{"formula": "Cs2HgO2", "sg": "I4/mmm", "experimental value": "volume = 27.46 Å³/atom (diffraction)", "xc": "r²SCAN", "mean atomic volume [Å³/atom]": 28}
{"formula": "Cu2Pd5Pt", "sg": "#129", "xc": "r²SCAN", "ΔH_f [eV atom⁻¹]": -0.1}
{"formula": "Ag3Au2Cd", "sg": "#189", "xc": "r²SCAN", "ΔH_f [eV atom⁻¹]": -0.1}
{"formula": "Ag2B2HfO6", "sg": "#12", "xc": "r2SCAN+rVV10", "magnetization M [μB per atom]": 0.0}
{"formula": "ordered Na2Se0.75S0.25", "sg": "#139", "xc": "r²SCAN", "magnetization M [μB per atom]": 0.0}
{"formula": "AsF5Mn4", "sg": "#5", "xc": "r2SCAN+U", "largest atom-resolved magnetic moment [Bohr magnetons]": 4.16, "spontaneous magnetization [T]": 0.00, "energy gain of the FM state over the most stable alternative spin configuration [meV per magnetic atom]": -28}
{"formula": "CrCu2Ga2Zn", "sg": "#123", "xc": "r²SCAN", "largest atom-resolved magnetic moment [Bohr magnetons]": 3.22, "spontaneous magnetization [T]": 0.00, "magnitude of the spin polarization at the Fermi level [%]": 0.0, "energy gain of the FM state over the most stable alternative spin configuration [meV per magnetic atom]": -106}
{"formula": "Hf2OsTc", "sg": "#123", "xc": "r²SCAN", "calculated band gap [eV]": 0.0}
{"formula": "BeCl4Cs2", "sg": "#11", "xc": "r²SCAN", "mass density [g/cm3]": 3.03, "energy above the convex hull of competing phases [meV per atom]": 18, "E_coh per atom [eV atom⁻¹]": 3.58}
{"formula": "zinc aluminum telluride", "sg": "#82", "xc": "HSE", "calculated minimum vertical gap between the valence and conduction bands [eV]": 2.53}
{"formula": "AgNbF6", "sg": "R-3", "xc": "r2SCAN+U", "mean atomic volume [Å³/atom]": 16}
{"formula": "Cd2CoFeO6", "sg": "P-1", "xc": "r2SCAN+U", "ΔH_f [eV atom⁻¹]": -1.1}
{"formula": "NaSb3Zn4", "sg": "#194", "xc": "r2SCAN+rVV10", "ΔH_f [eV atom⁻¹]": -0.2}
{"formula": "potassium magnesium carbonate", "sg": "#8", "xc": "PBE0", "calculated band gap [eV]": 6.0}
{"formula": "vanadium antimonate", "sg": "#113", "xc": "HSE", "calculated minimum vertical gap between the valence and conduction bands [eV]": 2.23}
{"formula": "AuBa2Bi", "sg": "#225", "xc": "GGA-PBE", "mass density [g/cm3]": 7.67, "E_coh per atom [eV atom⁻¹]": 3.23}
{"formula": "FeO12Re3", "sg": "#214", "xc": "r2SCAN+U", "mean atomic volume [Å³/atom]": 33}
{"formula": "Mg3Fe3O8", "sg": "Imm2", "xc": "r2SCAN+U", "mean atomic volume [Å³/atom]": 11}
{"formula": "Hg4SeS3", "sg": "Pm", "xc": "HSE", "calculated minimum vertical gap between the valence and conduction bands [eV]": 2.66}
{"formula": "F6NaW", "sg": "#12", "xc": "r2SCAN+U", "mass density [g/cm3]": 4.00, "energy above the convex hull of competing phases [meV per atom]": -33}
{"formula": "FeVO4·H2O", "sg": "#2", "experimental value": "volume = 10.54 Å³/atom (diffraction)", "xc": "GGA-PBE", "mean atomic volume [Å³/atom]": 11}
{"formula": "CuKTe2Zn", "sg": "#119", "experimental value": "CuKTe2Zn (tetragonal, I4/mmm): density = 5.172 g/cm³ (X-ray density)", "xc": "GGA-PBE", "mass density [g/cm3]": 5.01, "energy above the convex hull of competing phases [meV per atom]": 36, "E_coh per atom [eV atom⁻¹]": 2.59}
{"formula": "rubidium dichloroiodide", "sg": "#166", "xc": "r²SCAN", "magnetization M [μB per atom]": 0.0}
{"formula": "Cl4Li2Mn", "sg": "#74", "xc": "r2SCAN+U+rVV10", "magnetization M [μB per atom]": 0.0}